First-principles data

Within DFT (r2SCAN), RhAs2O6 (space group C2/m) is found to have an elastic constant C46 of 15.6 GPa. Within r2SCAN+rVV10, K2CeMgTe4 (space group P2/m) is found to have an n-type DOS effective mass of 35 m₀, a CB effective density of states at 300 K of 5.2e+21 cm^-3, an energy separation to the next conduction band of 0.00 eV, a hole mass of 1.9 m₀, a DOS effective mass m*_DOS (holes) of 3.2 m₀ and a N_v at 300 K of 1.4e+20 cm^-3. Tl3Ge2Br2Cl5 (space group I4/mmm) was studied in r2SCAN+rVV10, where its effective mass of holes in the a–b plane equals 0.12 m₀. Within DFT (r2SCAN), recoil-free γ-ray resonance absorption by tin-119 in Hf3Sn (space group P63/mmc) is found to have a tin isomer shift referenced to SnO2 or CaSnO3 of 1.40 mm/s, a Sn quadrupole splitting of 0.21 mm/s, a V_zz(Sn) of -2.50 ×10²¹ V/m² and an asymmetry parameter of the electric field gradient at Sn of 0.00. Within DFT (r2SCAN), Mg4In3Bi (space group Pmma) is found to have an interband part of Im ε(ω) at a photon energy of 3 eV of 8.2 and an interband part of Im ε(ω) at a photon energy of 5 eV of 1.7. Within hybrid DFT (HSE06), copper(II) selenite (space group P-1) is found to have a calculated band-gap energy of 3.15 eV. In the lab, CuSeO3 (phase not stated) shows a band gap of 3.9 eV. Within r2SCAN+rVV10, YZrSb2 (space group R-3m) is found to have a Sb 5p-band center vs. E_F (occupied states) of -3.19 eV. Y2MgIn9 (space group P4/mmm) was studied in DFT (r2SCAN), where its nearest-neighbour spacing d(In–In) equals 3.21 Å, its d_NN(Mg–In) equals 3.21 Å and its d_NN(Y–In) equals 3.25 Å. Within DFT (r2SCAN), Ba3Au2Zn (space group P4/mmm) is found to have a d_NN(Ba–Au) of 3.45 Å and a d_NN(Ba–Zn) of 3.52 Å. MnCo (space group Pm-3m) was studied in DFT (r2SCAN), where its Mn 3d electron count per atom (filled states) equals 5.8, its Mn 3d-band center vs. E_F (occupied states) equals -2.14 eV, its Co 3d electron count per atom (filled states) equals 7.9 and its Co 3d-band center vs. E_F (occupied states) equals -1.86 eV. Within DFT (r2SCAN), ScAl2Sn (space group I4/mmm) is found to have an average Bader charge of Sc of 1.33 e, an average Bader charge of Al of -0.17 e and an average Bader charge of Sn of -0.99 e. Within DFT (r2SCAN), Ca3Mn2Cu2Sb4 (space group P-3m1) is found to have an absolute value of the nuclear quadrupole coupling constant of copper of 35.7 MHz and a max. NQR freq. (Cu) of 17.8 MHz. ThOs2Ge2 (space group I4/mmm) was studied in DFT (r2SCAN), where its bulk elastic modulus equals 178 GPa. Within r2SCAN+rVV10, C14H20Cl2N4O4 (space group P-1) is found to have a volume per atom of 9.5 Å³/atom. Experimentally, it has a volume of 10.38 Å³/atom (294 K, diffraction). Within r2SCAN+rVV10, C4H5NO2S2 (space group P212121) is found to have an average Bader charge of C of 0.53 e, an average Bader charge of H of 0.28 e, an average Bader charge of O of -1.22 e, an average Bader charge of N of -1.26 e and an average Bader charge of S of 0.10 e. RbBiIn2I6 (space group R3) was studied in r2SCAN+rVV10, where its calculated minimum direct band gap equals 1.53 eV and its bandgap calculated with spin–orbit coupling (SOC) equals 0.61 eV.